orthorhombic BaGd2O4 in Pnma by HSE -> mean atomic volume 16.1 Å³ per atom
Ba7Sn(BO3)6 in R-3 by the study of doping limits (r²SCAN, against HSE06's band edges) -> n-type doping limit (E_CBM − EF) 1.62 eV, p-type Fermi-level pinning energy above the valence-band maximum 1.42 eV
Nb6GaSn in Pm-3, (111) surface by r²SCAN -> γ_surf 1.92 J/m²
(210) spinel cadmium thioaluminate surface in Fd-3m by r²SCAN -> γ_surf 0.68 J/m²
tetragonal MnPd5Si in P4/mmm by r²SCAN (remark: the magnetic order is undecided) -> maximum magnetic moment on an individual atom 4.19 μB, net magnetization 0.47 T, spin polarization ratio at the Fermi energy (absolute value) 13 %, E(lowest non-FM order) − E(FM) -2 meV per magnetic atom
tetragonal ZnMn2F6 in P4_2/mnm by r²SCAN+U -> formation energy per atom -2.83 eV/atom
CaFe2O4-type strontium indate by r²SCAN -> donor level depth EC − ED (hydrogenic model) 25.7 meV, donor Bohr radius 20.9 Å, static dielectric constant for point-charge screening 13.3
tetragonal BaAuAl2Ge in I4mm by r²SCAN -> density 6.81 g/cm3, energy relative to competing phases -13 meV atom⁻¹, cohesive energy of the solid 3.91 eV/atom, total density of states (TDOS) at EF 0.28 per eV per atom
tetragonal CaAg2O4 in I4_1/a by HSE -> net magnetization 0.00 Bohr magnetons per atom
Zr8N7 in C2/m by r²SCAN -> mean atomic volume 12.9 Å³ per atom
(112) tetragonal MgCuAg2 surface in I4/mmm by r²SCAN -> electron work function 4.32 eV
stannite-type CuZn2InSe4 by r²SCAN+rVV10 -> formation energy per atom -0.68 eV/atom
LaZn3In in Cmme by r²SCAN+rVV10 -> modulus of rigidity 43 GPa, Young modulus 108 GPa
Co9GaB8C in Cmcm, no spin by r²SCAN -> density 7.56 g/cm3, cohesive energy of the solid 5.42 eV/atom, total density of states (TDOS) at EF 0.54 per eV per atom
(100) monoclinic Zr2CoP surface in P2_1/m by r²SCAN -> γ_surf 1.75 J/m²
tetragonal cerium(IV) germanate (CeGeO4) in I4_1/amd by HSE -> static dielectric constant κ 21.7
Cs16PbHg7I8Br24 in Cm, (100) surface by r²SCAN -> γ_surf 0.09 J/m²
Pt2Cu7 in Cmcm, (001) surface by r²SCAN -> r²SCAN ΔE_ads(C) 3.154 eV, r²SCAN adsorption energy of CH3 0.70 eV, atomic carbon adsorption energy minus CH3 adsorption energy from the r²SCAN meta-GGA 2.45 eV
GaAl7O12 in R-3, interstitial N by the study of a defect (r²SCAN, against HSE06's band edges) -> defect formation enthalpy at mid-gap EF under the growth conditions most favourable to the defect 7.97 eV, ΔEf of the interstitial (EF at mid-gap, μ of the pure element) 6.94 eV
monoclinic tin selenohypodiphosphate (Sn2P2Se6) in Pc by HSE -> theoretical Eg (direct) 2.15 eV; vs measured: band gap 2.0 eV (77 K)
trigonal HfZr2C3 in P-3m1 by r²SCAN -> formation energy per atom -1.03 eV/atom
orthorhombic RaAlF5 in P2_12_12_1 by r²SCAN -> donor level depth EC − ED (hydrogenic model) 182.0 meV, donor Bohr radius 5.7 Å, static dielectric constant for point-charge screening 8.2
tetragonal Cu2CdSiSe4 in I-42m by r²SCAN -> mean atomic volume 22.4 Å³ per atom
Pd2Zn in Pnma by r²SCAN -> formation energy per atom -0.48 eV/atom